## IrSnTe in P21/c
r2SCAN meta-GGA results
a: 6.701 angstrom
lattice constant b: 6.607 angstrom
cell length c: 6.751 angstrom
density: 10.70 g/cm³
average nearest-neighbour interatomic distance: 2.639 angstrom
lattice parameter β (conventional cell): 114.4 degrees

## wurtzite cadmium sulfide, uniaxial [1-100] strain of -0.75%
HSE06 hybrid DFT results
a: 4.150 angstrom
cell length c: 6.786 angstrom
density: 4.715 g/cm³
average nearest-neighbour interatomic distance: 2.544 angstrom
smallest first-neighbour distance of sulfur: 2.544 angstrom
longest S–X distance (X = first-shell neighbor): 2.553 angstrom
experiment: unstrained CdS (P63mc): a = 4.137, c = 6.716 Å (300 K), density = 4.87 g/cm³

## SbSeCl in C2/m, +3% biaxial strain in the (100) plane
HSE06+D3 results
a: 12.71 angstrom
lattice constant b: 4.061 angstrom
cell length c: 8.870 angstrom
density: 4.461 g/cm³
average nearest-neighbour interatomic distance: 2.660 angstrom
smallest first-neighbour distance of selenium: 2.592 angstrom

## IrPt3Rh4 in R-3m, external pressure of 4.5 GPa
r2SCAN meta-GGA results
a: 5.433 angstrom
cell length c: 13.29 angstrom
density: 17.44 g/cm³
average nearest-neighbour interatomic distance: 2.714 angstrom
smallest first-neighbour distance of rhodium: 2.714 angstrom
longest Rh–X distance (X = first-shell neighbor): 2.716 angstrom

## Ba3S7Ti2 in I4/mmm
DFT (PBEsol) results
a: 4.732 angstrom
cell length c: 24.96 angstrom
density: 4.351 g/cm³
average nearest-neighbour interatomic distance: 2.585 angstrom
smallest first-neighbour distance of barium: 3.097 angstrom
longest Ba–X distance (X = first-shell neighbor): 3.364 angstrom

## ScFePt2 in C2/m
r2SCAN meta-GGA results
a: 5.675 angstrom
lattice constant b: 5.678 angstrom
cell length c: 3.805 angstrom
density: 13.30 g/cm³
average nearest-neighbour interatomic distance: 2.765 angstrom
Sc–neighbour distance averaged over the 12 closest atoms: 2.790 angstrom

## BeHgCdTe3 in Imm2
r2SCAN meta-GGA results
a: 4.368 angstrom
lattice constant b: 4.384 angstrom
cell length c: 19.26 angstrom
density: 6.347 g/cm³
average nearest-neighbour interatomic distance: 2.669 angstrom

## Ge2PbSn in Pmc21
r2SCAN meta-GGA results
a: 4.392 angstrom
lattice constant b: 7.619 angstrom
cell length c: 7.232 angstrom
density: 6.465 g/cm³
average nearest-neighbour interatomic distance: 2.674 angstrom

## O3SZn4 in I-42m, external pressure of 8 GPa
r2SCAN meta-GGA results
a: 4.707 angstrom
cell length c: 9.155 angstrom
density: 5.593 g/cm³
average nearest-neighbour interatomic distance: 1.985 angstrom
smallest first-neighbour distance of sulfur: 2.233 angstrom
longest S–X distance (X = first-shell neighbor): 2.233 angstrom

## CaCl4K2 in C2/m, +1% (010) biaxial strain
r2SCAN meta-GGA results
a: 13.49 angstrom
lattice constant b: 4.051 angstrom
cell length c: 8.579 angstrom
density: 2.110 g/cm³
average nearest-neighbour interatomic distance: 2.864 angstrom
smallest first-neighbour distance of potassium: 3.200 angstrom

## ClI2Sc in C2/m
HSE06+D3 results
a: 7.193 angstrom
lattice constant b: 11.77 angstrom
cell length c: 7.390 angstrom
density: 3.718 g/cm³
average nearest-neighbour interatomic distance: 2.688 angstrom
lattice parameter β (conventional cell): 107.4 degrees

## In2GaP3 in I-4m2
r2SCAN meta-GGA results
a: 4.059 angstrom
cell length c: 17.35 angstrom
density: 4.559 g/cm³
average nearest-neighbour interatomic distance: 2.469 angstrom
smallest first-neighbour distance of gallium: 2.405 angstrom
longest Ga–X distance (X = first-shell neighbor): 2.405 angstrom

## nickel phosphorus triselenide (NiPSe3) in C2/m
r2SCAN+rVV10 results
remark: not the ground state
a: 6.142 angstrom
lattice constant b: 10.64 angstrom
cell length c: 6.911 angstrom
density: 5.027 g/cm³
average nearest-neighbour interatomic distance: 2.272 angstrom
lattice parameter β (conventional cell): 107.1 degrees
experiment: a = 6.14 Å (on the paper's own axes)

## ordered InI0.5Br0.5 in C2/m
DFT (PBEsol) results
a: 10.79 angstrom
lattice constant b: 5.405 angstrom
cell length c: 11.31 angstrom
density: 4.779 g/cm³
average nearest-neighbour interatomic distance: 2.825 angstrom
lattice parameter β (conventional cell): 113.1 degrees

## ordered CdSe0.5Te0.5 in I-42d, external pressure of 0.5 GPa
HSE06 hybrid DFT results
a: 6.331 angstrom
cell length c: 12.64 angstrom
density: 5.654 g/cm³
average nearest-neighbour interatomic distance: 2.703 angstrom
smallest first-neighbour distance of tellurium: 2.821 angstrom
longest Te–X distance (X = first-shell neighbor): 2.821 angstrom

## AuMgSe4Zn2 in I-42m, +1.2% (001) biaxial strain
r2SCAN meta-GGA results
a: 5.698 angstrom
cell length c: 12.05 angstrom
density: 5.672 g/cm³
average nearest-neighbour interatomic distance: 2.485 angstrom
smallest first-neighbour distance of zinc: 2.455 angstrom
longest Zn–X distance (X = first-shell neighbor): 2.455 angstrom

## CdF2I2Rb2 in I4/mmm, -0.5% (001) biaxial strain
r2SCAN meta-GGA results
a: 4.791 angstrom
cell length c: 17.43 angstrom
density: 4.775 g/cm³
average nearest-neighbour interatomic distance: 2.702 angstrom
smallest first-neighbour distance of rubidium: 3.004 angstrom
longest Rb–X distance (X = first-shell neighbor): 3.004 angstrom

## ordered Hf0.5Ti0.5Au in P4mm, -0.75% (001) biaxial strain
r2SCAN meta-GGA results
a: 3.389 angstrom
cell length c: 6.252 angstrom
density: 14.34 g/cm³
average nearest-neighbour interatomic distance: 2.780 angstrom
smallest first-neighbour distance of gold: 2.737 angstrom
longest Au–X distance (X = first-shell neighbor): 3.389 angstrom

## In4P3As in R3m
r2SCAN meta-GGA results
a: 4.211 angstrom
cell length c: 41.29 angstrom
density: 4.926 g/cm³
average nearest-neighbour interatomic distance: 2.567 angstrom

## CSi2Sn in R3m
r2SCAN meta-GGA results
a: 3.697 angstrom
cell length c: 18.28 angstrom
density: 4.302 g/cm³
average nearest-neighbour interatomic distance: 2.087 angstrom
average Si nearest-neighbor distance: 2.100 angstrom

## Pd3Ti2 in C2/m
r2SCAN meta-GGA results
a: 8.767 angstrom
lattice constant b: 3.770 angstrom
cell length c: 6.232 angstrom
density: 9.044 g/cm³
average nearest-neighbour interatomic distance: 2.663 angstrom
lattice parameter β (conventional cell): 132.3 degrees

## Cd2Pb2SSe3 in Pm
HSE06 hybrid DFT results
a: 7.194 angstrom
lattice constant b: 4.157 angstrom
cell length c: 7.198 angstrom
density: 7.426 g/cm³
average nearest-neighbour interatomic distance: 2.855 angstrom
lattice parameter β (conventional cell): 109.4 degrees

## Ti4AlSb in P-1
r2SCAN meta-GGA results
a: 3.711 angstrom
lattice constant b: 5.112 angstrom
cell length c: 6.207 angstrom
density: 5.436 g/cm³
average nearest-neighbour interatomic distance: 2.821 angstrom
Sb–neighbour distance averaged over the 12 closest atoms: 2.940 angstrom

## AgCs2Se4Ta in Fddd, uniaxial [010] strain of +1%
DFT (PBEsol) results
a: 6.024 angstrom
lattice constant b: 14.60 angstrom
cell length c: 24.97 angstrom
density: 5.265 g/cm³
average nearest-neighbour interatomic distance: 2.741 angstrom
smallest first-neighbour distance of silver: 2.614 angstrom

## Al2Ga2N3P in Cmm2, +0.5% (001) biaxial strain
r2SCAN meta-GGA results
a: 6.645 angstrom
lattice constant b: 6.738 angstrom
cell length c: 4.657 angstrom
density: 4.243 g/cm³
average nearest-neighbour interatomic distance: 1.997 angstrom
smallest first-neighbour distance of phosphorus: 2.197 angstrom

## CoPtSi4 in P4/mmm, external pressure of 6 GPa
r2SCAN meta-GGA results
a: 3.769 angstrom
cell length c: 5.766 angstrom
density: 7.428 g/cm³
average nearest-neighbour interatomic distance: 2.318 angstrom
smallest first-neighbour distance of platinum: 2.461 angstrom
longest Pt–X distance (X = first-shell neighbor): 2.461 angstrom

## ordered Ta0.5Nb0.5P in Pmm2
r2SCAN meta-GGA results
a: 3.331 angstrom
lattice constant b: 3.331 angstrom
cell length c: 11.43 angstrom
density: 8.796 g/cm³
average nearest-neighbour interatomic distance: 2.532 angstrom
smallest first-neighbour distance of tantalum: 2.527 angstrom

## Mg4NiZn3 in P4/mmm
r2SCAN meta-GGA results
a: 3.154 angstrom
cell length c: 13.15 angstrom
density: 4.468 g/cm³
average nearest-neighbour interatomic distance: 2.746 angstrom

## FeB-type titanium monoboride
r2SCAN meta-GGA results
a: 6.104 angstrom
lattice constant b: 3.047 angstrom
cell length c: 4.556 angstrom
density: 4.599 g/cm³
average nearest-neighbour interatomic distance: 2.080 angstrom
experiment: a = 6.14, c = 4.57 Å (polycrystal, Debye-Scherrer X-ray powder diffraction, on the paper's own axes), density = 4.5 g/cm³

## MnTa4 in P-1
r2SCAN meta-GGA results
a: 3.132 angstrom
lattice constant b: 5.372 angstrom
cell length c: 5.374 angstrom
density: 15.63 g/cm³
average nearest-neighbour interatomic distance: 2.682 angstrom
Mn–neighbour distance averaged over the 8 closest atoms: 2.683 angstrom

## AsGaIn2Sb2 in P3m1
r2SCAN meta-GGA results
a: 4.432 angstrom
cell length c: 21.76 angstrom
density: 5.543 g/cm³
average nearest-neighbour interatomic distance: 2.679 angstrom
smallest first-neighbour distance of indium: 2.637 angstrom
longest In–X distance (X = first-shell neighbor): 2.847 angstrom

## CuPdSr2 in R3m, -1% (11-20) biaxial strain
r2SCAN meta-GGA results
a: 4.347 angstrom
cell length c: 23.19 angstrom
density: 4.496 g/cm³
average nearest-neighbour interatomic distance: 2.840 angstrom
smallest first-neighbour distance of palladium: 2.513 angstrom
longest Pd–X distance (X = first-shell neighbor): 2.523 angstrom